Calculations on HfPt (space group Pmma) with PET-OMat-S (machine-learned potential) yield a volume of 18.4 Å³ per atom. Experimentally, HfPt (Pm-3m) has a volume of 16.85 Å³/atom (diffraction). Calculations on TaHf2Mo3Al2 (space group C2) with r²SCAN+D3(BJ)-ATM yield a formation energy of -0.17 eV per atom.